{"compound": "O2Si", "space_group": "Ima2, No. 46", "system": "uniaxially strained by +2% along [100]", "method": "non-SCC DFTB (tight binding)", "E_strained − E_unstrained [meV per atom]": 0.852, "uniaxial normal stress (compression negative) [GPa]": 0.882}
{"compound": "Fe3O4", "space_group": "Fd-3m, No. 227", "method": "CHGNet 0.3.0 (machine-learned potential)", "cell volume per atom [A^3/atom]": 11.4, "experiment": "volume 10.53 Å³/atom (10 K, diffraction)"}
{"compound": "ordered Zr0.5Ti0.5CrFe", "space_group": "Amm2, No. 38", "system": "(010) plane strained biaxially by -2%", "method": "PET-OMat-S (machine-learned potential)", "E_strained − E_unstrained [meV per atom]": 8.163, "average in-plane stress (tensile positive) [GPa]": -5.053}
{"compound": "O3SnZn", "space_group": "P2/c, No. 13", "method": "DFT-r2SCAN", "bulk modulus [GPa]": 126}
{"compound": "ordered Sn0.75Ge0.25O", "space_group": "Cm, No. 8", "system": "at p = 1.5 GPa", "method": "rev-vdW-DF2", "cell volume per atom [A^3/atom]": 16.3}
{"compound": "Cd3PBi", "space_group": "Cmme", "method": "DFT-PBEsol", "DOS within ~0.2 eV of EF [states/eV per atom]": 0.366}
{"compound": "SbTe3Tl3", "space_group": "R3m, No. 160", "method": "MACE-MPA-0 (machine-learned potential)", "remark": "doubtful: it relaxed to a cell whose proportions differ from the given one's by over 8%", "lowest optical phonon frequency at Γ (imaginary shown as negative) [cm-1]": 23.99}
{"compound": "O4SnTe", "space_group": "Cmmm, No. 65", "method": "PBE+D3(BJ)", "effective mass of electrons [m_0]": 0.42}
{"compound": "Mg5Eu6C", "space_group": "R-3c", "method": "PBE+U", "lattice parameter a [Å]": 7.897, "cell length c [Å]": 45.51}
{"compound": "Cu2KSe4V", "space_group": "Ama2, No. 40", "system": "(100) plane strained biaxially by -2%", "method": "DFT-PBE", "cell volume per atom [A^3/atom]": 25.1, "experiment": "unstrained Cu2KSe4V (Ama2): volume 24.37 Å³/atom (293 K, diffraction)"}
{"compound": "Ba3O9TaTi2", "space_group": "P4/mmm, No. 123", "method": "DFT-PBEsol", "remark": "doubtful: it includes the strain energy of another functional's geometry", "E_form [eV/atom]": -3.17}
{"compound": "Li2PdO2", "space_group": "Immm", "system": "-0.75% uniaxial strain along [010]", "method": "r²SCAN+rVV10", "cell volume per atom [A^3/atom]": 10.2, "experiment": "unstrained Li2PdO2 (Immm): volume 10.41 Å³/atom (diffraction)"}
{"compound": "MoTeSe", "space_group": "R3m", "system": "+2% biaxial strain in the (0001) plane", "method": "optB88-vdW", "E_strained − E_unstrained [meV per atom]": 9.666, "average in-plane stress (tensile positive) [GPa]": 3.131}
{"compound": "ordered Hf0.4Ti0.6N", "space_group": "R-3m, No. 166", "system": "[0001] axis strained by -1.5%, remaining dimensions unchanged", "method": "DFT-PBE", "DOS within ~0.2 eV of EF [states/eV per atom]": 0.395, "E_strained − E_unstrained [meV per atom]": 3.483, "uniaxial normal stress (compression negative) [GPa]": -7.001}
{"compound": "GeO4Ti", "space_group": "P312, No. 149", "method": "LAK", "effective mass of electrons [m_0]": 2.11}
{"compound": "AlLa2O6Sc", "space_group": "P4/mmm, No. 123", "system": "at p = 3 GPa", "method": "DFT-PBE", "theoretical minimum vertical band gap [eV]": 2.957}
{"compound": "ordered Ba0.5Sr0.5ZrO3", "space_group": "I-42m, No. 121", "method": "rigid-ion Morse (force field)", "cell volume per atom [A^3/atom]": 14.5}
{"compound": "Au2Lu", "space_group": "I4/mmm, No. 139", "method": "DFT-PBEsol", "resistivity–mean free path product in the basal plane [10⁻¹⁶ Ω m²]": 15.89, "ρλ along the c-axis [10⁻¹⁶ Ω m²]": 14.19}
{"compound": "C3Hf2NZr2", "space_group": "R-3m, No. 166", "system": "(0001) plane strained biaxially by -1%", "method": "PET-OMat-S (machine-learned potential)", "cell volume per atom [A^3/atom]": 12.4}
{"compound": "GaN3ScY", "space_group": "P3m1, No. 156", "system": "keeping the YScInN3 lattice", "method": "DFT-HSE06", "theoretical band-gap energy [eV]": 1.95}
{"compound": "ordered W0.2Mo0.8S2", "space_group": "Cm, No. 8", "method": "GFN1-xTB (tight binding)", "reciprocal of the direction-averaged inverse hole effective mass [m_0]": 0.886, "Voigt–Reuss–Hill shear modulus [GPa]": 28.69, "polycrystalline Young's modulus (Hill) [GPa]": 73.21, "isotropic Poisson ratio (VRH)": 0.276}
{"compound": "ordered In0.5Al1.5O3", "space_group": "Cm, No. 8", "method": "MACE-MPA-0 (machine-learned potential)", "lowest optical phonon frequency at Γ (imaginary shown as negative) [cm-1]": 119.7}
{"compound": "CHf2N", "space_group": "R-3m, No. 166", "system": "(0001) plane strained biaxially by -3%", "method": "PET-MAD-S 1.6 (machine-learned potential)", "E_strained − E_unstrained [meV per atom]": 33.14, "average in-plane stress (tensile positive) [GPa]": -15.42}
{"compound": "Ca2O6SnTi", "space_group": "P4/mmm, No. 123", "method": "rigid-ion Morse (force field)", "cell volume per atom [A^3/atom]": 12.2}
{"compound": "19H-CSi", "method": "MACE-MPA-0 (machine-learned potential)", "cell volume per atom [A^3/atom]": 10.6, "experiment": "volume 10.34 Å³/atom (diffraction)"}
{"compound": "HfO4Si", "space_group": "Cmmm, No. 65", "method": "DFT (LDA)", "cell volume per atom [A^3/atom]": 9.9, "experiment": "HfO4Si (I41/amd): volume 10.73 Å³/atom (diffraction)"}
{"compound": "ordered In0.5Al0.5YN2", "space_group": "P3m1, No. 156", "system": "(0001) plane strained biaxially by -0.5%", "method": "HSE06@PBE", "theoretical minimum vertical band gap [eV]": 2.109}
{"compound": "C2Cr3N", "space_group": "P-62m, No. 189", "method": "DFT-PBE", "remark": "doubtful", "cell volume per atom [A^3/atom]": 8.2}
{"compound": "ordered Al0.5In0.5P0.5As0.5", "space_group": "R3m, No. 160", "system": "(11-20) plane strained biaxially by -0.8%", "method": "DFT (LDA)", "effective mass of electrons [m_0]": 0.09}
{"compound": "InS", "space_group": "Fm-3m, No. 225", "method": "DFT (LDA)", "remark": "doubtful: it includes the strain energy of another functional's geometry", "E_form [eV/atom]": -0.53, "experiment": "InS (Pnnm): formation enthalpy -138.1 kJ/mol (298.15 K)"}
{"compound": "Ge3PbSi2", "space_group": "I-4m2, No. 119", "system": "Imm2 ordered phase", "method": "MACE-MPA-0 (machine-learned potential)", "energy difference ΔE with respect to the I-4m2 ordered configuration [meV per atom]": -0.001}
{"compound": "ordered Sn0.25Si0.25Ge0.5", "space_group": "R3m, No. 160", "method": "vdW-DF2", "E_form [eV/atom]": 0.10}